Calculated properties

Sc3MnBC3 (Cm); DFT (PBE); magnetic moment 0.25 μB per atom
rhombohedral Sn<sub>3</sub>VS<sub>7</sub>Te (R3m); SevenNet-0 (machine-learned potential); formation energy -0.46 eV per atom
zinc-blende InP (F-43m), +2.4% uniaxial strain along [001]; GFN1-xTB (tight binding); energy relative to the unstrained cell 2.314 meV/atom; uniaxial stress, positive in tension 1.195 GPa
tetragonal NbTiSr<sub>2</sub>O<sub>6</sub> (P4/mmm), +2.4% uniaxial strain along [110], other dimensions held; r2SCAN meta-GGA; density of states within about 0.2 eV of the Fermi level 0.207 states/eV per atom; energy relative to the unstrained cell 6.649 meV/atom; uniaxial stress, positive in tension 7.304 GPa
orthorhombic SnNiCu<sub>2</sub> (Pmmn); SevenNet-0 (machine-learned potential) (remark: without LO-TO splitting); highest zone-center phonon 212 cm⁻¹
Ag2ClBr (R-3m), +3% biaxial strain in the (0001) plane; GFN1-xTB (tight binding); theoretical band gap 1.70 eV
WMoS4, sheet; HSE06@PBE; theoretical smallest direct gap 2.263 eV
PdAg3 (Cmmm); r2SCAN meta-GGA; density of states within about 0.2 eV of the Fermi level 0.293 states/eV per atom
TaGe2 (I4/mmm), +2% uniaxial strain along [100]; PET-OMat-S (machine-learned potential); lowest optical phonon at the zone centre (negative if imaginary) 144.6 cm⁻¹
orthorhombic NiPtCoAl (Pmmm); DFT (PBE); density of states within about 0.2 eV of the Fermi level 1.030 states/eV per atom; mean Fermi velocity 2.244 10⁵ m/s; spin polarisation near the Fermi level -68.83 %; largest spin moment on one atom 1.364 μB
hexagonal Li3Sb (P63/mmc); DFT (PBE); lattice constant a 4.674 Å; lattice constant c 8.314 Å; density 3.010 g/cm³; mean distance to the nearest neighbour 2.699 Å; vs lab value: a = 4.71, c = 8.326 Å (α, Na3As type, high-temperature phase, above 923 K), density 2.96 g/cm³ (hexagonal, calculated from crystal structure)
α-AlAsO<sub>4</sub>, -0.8% uniaxial strain along [0001]; DFT (PBE); volume 14.5 Å³ per atom; vs lab value: unstrained AlAsO4 (P3121): volume 13.68 Å³/atom (diffraction)
tetragonal Hf<sub>2</sub>LaNaO<sub>6</sub> (P4/mmm); SevenNet-0 (machine-learned potential); shear modulus (Hill average) 79.40 GPa; Young's modulus (Hill average) 206.2 GPa; elastic constant C11 310.1 GPa; elastic constant C12 75.20 GPa; elastic constant C13 109.0 GPa; elastic constant C33 335.7 GPa
rhombohedral Zn<sub>7</sub>S<sub>4</sub>Se<sub>3</sub> (R3m), +1.5% biaxial strain in the (0001) plane, other dimensions held; PBE+D3(BJ); theoretical smallest direct gap 1.442 eV
Sr3GeS (P3m1), +3% biaxial strain in the (0001) plane; DFT (PBEsol); lattice constant a 4.996 Å; lattice constant c 8.468 Å; density 3.335 g/cm³; mean distance to the nearest neighbour 3.058 Å; shortest distance from S to its first shell of neighbours 2.992 Å; longest distance from S to its first shell of neighbours 3.006 Å
trigonal SnAl<sub>2</sub>CdO<sub>6</sub> (P-3m1), -1.5% biaxial strain in the (0001) plane; PBE0; theoretical smallest direct gap 1.338 eV
GaInSSe, two-dimensional structure, +0.5% biaxial strain in its plane; r2SCAN meta-GGA (remark: doubtful); electron affinity 4.41 eV
2H-SiC (P63mc), -0.75% uniaxial strain along [11-20]; GLLB-SC; electron effective mass 0.37 electron masses; vs lab value: unstrained SiC (alpha, wurtzite, P63mc): electron mass 0.6 m_e (300 K)
Ga6AlInP8 (Pm), -1.6% uniaxial strain along [010]; DFT (PBE); theoretical band gap 1.28 eV
monoclinic In<sub>2</sub>GeSiO<sub>7</sub> (Cm), -1% uniaxial strain along [100]; DFT (PBEsol); electron effective mass 0.30 electron masses
cubic InF<sub>3</sub> (Pm-3m); DFT (PBE); Poisson's ratio (Hill average) 0.323
orthorhombic tridymite (SiO2) (C2221), -2.4% uniaxial strain along [100]; DFT-LDA; energy relative to the unstrained cell 1.490 meV/atom; uniaxial stress, positive in tension -1.533 GPa
trigonal InAuAsBr (P3m1); PBEsol+D3; density of states within about 0.2 eV of the Fermi level 0.481 states/eV per atom; mean Fermi velocity 3.511 10⁵ m/s
InAlN2 (C2/m); DFT (PBEsol); volume 10.6 Å³ per atom